{"compound": "Sn2Ag3Pd3", "space_group": "#25", "method": "PET-OMat-S (machine-learned potential)", "bulk modulus B [GPa]": 107}
{"compound": "BiRuO3", "space_group": "R3c", "method": "SevenNet-l3i5 (machine-learned potential)", "bulk modulus B [GPa]": 138}
{"compound": "HgZn2SeTe2", "space_group": "I-4m2", "method": "PBEsol+D3(BJ)", "bulk modulus B [GPa]": 53}
{"compound": "cubic ZrN", "expt.": "bulk modulus = 216 GPa (single crystal, from measured single-crystal elastic constants)", "method": "LDA", "bulk modulus B [GPa]": 286}
{"compound": "ordered In0.5Ga0.5Sb", "space_group": "#156", "method": "LDA", "bulk modulus B [GPa]": 50}
{"compound": "PbSi5C6", "space_group": "#156", "method": "PET-OMat-S (machine-learned potential)", "bulk modulus B [GPa]": 173}
{"compound": "TiZr2Sr3O9", "space_group": "#65", "method": "PBEsol", "bulk modulus B [GPa]": 164}
{"compound": "Ti2RuCu", "space_group": "P4mm", "method": "PET-OMat-S (machine-learned potential)", "bulk modulus B [GPa]": 152}
{"compound": "Ca3AsCl3", "space_group": "#221", "method": "r²SCAN", "bulk modulus B [GPa]": 42}
{"compound": "ordered Sn0.5Si0.5C", "space_group": "#186", "method": "PET-OMat-S (machine-learned potential)", "bulk modulus B [GPa]": 157}
{"compound": "KSbO3", "space_group": "R-3", "method": "PBEsol", "bulk modulus B [GPa]": 72}
{"compound": "NiPtMg4Li2", "space_group": "#166", "method": "PET-OMat-S (machine-learned potential)", "bulk modulus B [GPa]": 62}
{"compound": "CdPb2Te3", "space_group": "C2", "method": "rev-vdW-DF2", "bulk modulus B [GPa]": 32}
{"compound": "Ag2Mg3Se4", "space_group": "#215", "method": "PBE+D3(BJ)", "bulk modulus B [GPa]": 49}
{"compound": "Co2CuAl", "space_group": "P4/mmm", "method": "PET-OMat-S (machine-learned potential)", "bulk modulus B [GPa]": 166}
{"compound": "delta-NbN", "expt.": "bulk modulus = 292 GPa (single crystal, from measured single-crystal elastic constants)", "method": "PET-OMat-S (machine-learned potential)", "bulk modulus B [GPa]": 269}
{"compound": "BiRuY", "space_group": "#216", "method": "vdW-DF2", "bulk modulus B [GPa]": 72}
{"compound": "CaSi6N8", "space_group": "Imm2", "method": "PET-MAD-S 1.6 (machine-learned potential)", "bulk modulus B [GPa]": 137}
{"compound": "SiGeAs2O", "space_group": "P21", "method": "SevenNet-l3i5 (machine-learned potential)", "remark": "doubtful: it relaxed to a cell whose proportions differ from the given one's by over 8%", "bulk modulus B [GPa]": 19}
{"compound": "Fe2CoNi", "space_group": "Amm2", "method": "MACE-MPA-0 (machine-learned potential)", "remark": "doubtful: it relaxed to a cell whose proportions differ from the given one's by over 8%", "bulk modulus B [GPa]": 150}
{"compound": "face-centered cubic Ru", "expt.": "Ru (P63/mmc): bulk modulus = 320.8 GPa (298 K, isothermal)", "method": "PBEsol", "bulk modulus B [GPa]": 339}
{"compound": "V", "space_group": "#229", "expt.": "bulk modulus = 161.9 GPa (bcc)", "method": "PBE", "bulk modulus B [GPa]": 182}
{"compound": "TiRu", "space_group": "Pm-3m", "system": "on the lattice of ZrRu", "method": "PET-OMAD-S (machine-learned potential)", "bulk modulus B [GPa]": 106}
{"compound": "Ti2TaWCo8", "space_group": "R3m", "method": "SevenNet-0 (machine-learned potential)", "bulk modulus B [GPa]": 212}